W2MoTe2Se4 [Amm2] was studied in r2SCAN+D4, where its closest approach in energy of the top valence band to the next lower band around the VBM equals 0.45 eV, its mh* along the lightest direction equals 0.57 mₑ, its mh* along the heaviest direction equals 6.22 mₑ, its splitting between the top two valence bands at the VBM equals 1.04 eV and its averaged effective mass of the heavier carrier type (electron or hole) equals 1.23 mₑ.
Measurements on Bi2Se3 (R-3m) find a volume of 28.38 Å³/atom (diffraction). Bi2Se3 [Cm] was studied in r2SCAN+rVV10, where its cell volume per atom equals 30.6 Å^3/atom.
Within r2SCAN+rVV10, Ba(ClO2)2 [C2/m] is found to have a mass density of 3.90 g/cm³, a decomposition energy ΔEd (compound minus competing phases) of 352 meV atom⁻¹ and a cohesive energy of the solid of 3.31 eV per atom.
AlC2N3Te [Pmmn] was studied in r2SCAN+D4, where its calculated min. direct gap equals 1.95 eV.
Within r²SCAN, La3Sb [Pm-3m] is found to have a net magnetic moment μ of 0.00 Bohr magnetons per atom.
TlNbOBr4 [C2] was studied in vdW-DF-cx, where its E_f equals -1.26 eV per atom.
Na8Ga26N25 [P3m1] was studied in r²SCAN, where its cell volume per atom equals 13.8 Å^3/atom.
Within r2SCAN, for the best-conducting or the mean polarisation, BaNi2Sb2 [I4/mmm] is found to have a lowest plasmon energy ħω_p (highest-conductivity or averaged polarization) of 12.20 eV.
Os2AlSi [P4/mmm] was studied in time-dependent LDA, where its energy loss at the strongest EEL peak by time-dependent density functional theory equals 25.0 eV.
Within r²SCAN, K2Sn2O3 [Pmmn] is found to have a mh* along the heaviest direction of 0.42 mₑ, a splitting between the top two valence bands at the VBM of 1.12 eV, a minimum CB to CB+1 separation ΔE_min around the CBM of 0.01 eV, a closest approach in energy of the top valence band to the next lower band around the VBM of 1.01 eV and an averaged effective mass of the heavier carrier type (electron or hole) of 0.53 mₑ.
Within GW (G₀W₀@r2SCAN), LiNbRhGa [F-43m] (start: r²SCAN) is found to have a calculated band gap of 0.69 eV.
Within HSE06, LiCaSb [Pnma] is found to have a calculated band gap of 1.17 eV.
Within r²SCAN, Sr2MgWN4 [I-4] is found to have a net magnetic moment μ of 0.00 Bohr magnetons per atom.
Within GGA-PBEsol, Th2MgSi2 [P4/mbm] (wavelength: 633, thickness: 10) is found to have a b* color value (+ yellow, − blue) of -2, a chroma C* of 3, a solar absorptance of a flat surface of 40 %, a light transmittance τv of a layer of thickness 10 nm under daylight illumination of 17 %, a width of the photon-energy interval showing hyperbolic behaviour of 0.00 eV and a variation of reflectance R with polarisation at 633 nm of 1 points.
Measurements on LiCu2P2 (I4/mmm) find a volume of 14.43 Å³/atom (diffraction). Within r2SCAN+rVV10, LiCu2P2 [I4/mmm] is found to have a cell volume per atom of 14.0 Å^3/atom.
Within phonons alone in r2SCAN, at 300 K, Zr2Ni3Pt3 [P-6m2] is found to have a mean free path of conduction electrons at room temperature with the r2SCAN meta-GGA of 35.8 nm.
Within r²SCAN, CuZn3 [Pnma] is found to have a mass density of 8.18 g/cm³, a decomposition energy ΔEd (compound minus competing phases) of 9 meV atom⁻¹, a cohesive energy of the solid of 2.15 eV per atom and a density of states at the Fermi level of 0.22 per eV per atom.
Within r²SCAN, Ra3Au [P6322] is found to have a cell volume per atom of 58.7 Å^3/atom.
Within r2SCAN+rVV10 with independent particles and r2SCAN+rVV10's gap, where absorption reaches 1 per μm, Cs2SnI6 double perovskite is found to have a photon energy at which the absorption coefficient reaches 1 μm⁻¹ of 0.77 eV.
Na3Sn [Immm] was studied in r²SCAN, where its calculated band gap equals 0.00 eV.
Se2S [C2] was studied in HSE06, where its calculated band gap equals 1.69 eV.
Within r²SCAN, Cs3P11 [R32] is found to have a mass density of 2.56 g/cm³, a decomposition energy ΔEd (compound minus competing phases) of 42 meV atom⁻¹ and a cohesive energy of the solid of 3.19 eV per atom.
Within r2SCAN with spin-orbit coupling, MoTeSe [P-6m2] is found to have a VB-edge spin splitting Δv from r2SCAN of 197 meV, a CBM spin splitting (r2SCAN) of 17 meV and a valley splitting at the valence band maximum (r2SCAN) of 197 meV.
Within GGA-PBEsol, Cs2PdCl4F [I4/mmm] is found to have a cell volume per atom of 30.5 Å^3/atom.